compound & space group & method & remark & computed E$_{gap}$ [eV] & measured \\
\hline
ClH$_{2}$O$_{2}$Sm & Pnma & r²SCAN & 4f levels left out & 5.2 & - \\
CoFe$_{4}$O$_{8}$Zn & F$\bar{4}$3m & r2SCAN+U & - & 1.1 & CoFe4O8Zn (alloy, Fd-3m): band gap = 1.31 eV (diffuse reflectance) \\
Ag$_{2}$AlGaO$_{4}$ & I$\bar{4}$ & r²SCAN & - & 0.8 & - \\
sodium hexahydroxyplatinate & P$\bar{3}$ & r2SCAN+rVV10 & - & 3.0 & - \\
AgNiO$_{8}$S$_{2}$ & C2/m & r2SCAN+U & - & 0.2 & - \\
Ca2Ru2O7 & Ima2 & r²SCAN & - & 0.5 & - \\
AgCd2GaSe2S2 & Cm & r2SCAN+rVV10 & - & 0.4 & - \\
F$_{7}$InSr$_{2}$ & P2$_{1}$/c & r²SCAN & - & 6.0 & - \\
CdCu$_{2}$SeSnTe$_{3}$ & Cm & r2SCAN+rVV10 & - & 0.1 & - \\
orthorhombic CoSe2 & Pnnm & r²SCAN & - & 0.0 & CoSe2 (Pa-3): band gap = 0 eV (a metal, no gap) \\
GeSb4Te4 & P-3m1 & r2SCAN+rVV10 & - & 0.0 & - \\
BaY6Si3B6O24F2 & P3m1 & r²SCAN & - & 5.9 & - \\
Ge5Se4S & C2/m & r²SCAN & - & 0.0 & - \\
BaF$_{5}$Mo & C2/c & r2SCAN+U & - & 3.9 & - \\
Cu(C$_{4}$H$_{4}$N$_{2}$)(SCN) & P2$_{1}$ & r2SCAN+rVV10 & - & 1.5 & - \\
LaOSe$_{2}$Te & P4/nmm & r²SCAN & - & 0.0 & - \\
FeO$_{6}$Si$_{2}$Zn & C2/c & r2SCAN+U & - & 2.6 & - \\
stibioclaudetite (SbAsO3) & P21/c & r2SCAN+rVV10 & - & 3.8 & - \\
Ca2MoO4 & Pbca & r2SCAN+U & - & 1.6 & - \\
Ti6O & P-31m & r²SCAN & - & 0.0 & - \\
lithium tetrahydroberyllate & P2$_{1}$/c & r²SCAN & - & 5.1 & - \\
Ba$_{3}$Cu$_{3}$O$_{12}$Sc$_{4}$ & I4/mcm & r²SCAN & - & 1.2 & - \\
tungsten ditelluride & P$\bar{6}$m2 & r2SCAN+rVV10 & - & 1.0 & WTe2 (1T', 6-layer polytype): band gap = 0.06 eV (quantum spin Hall monolayer on bilayer graphene/6H-SiC, ARPES) \\
sodium hydrogen cyanamide & Pbcm & r²SCAN & - & 4.7 & - \\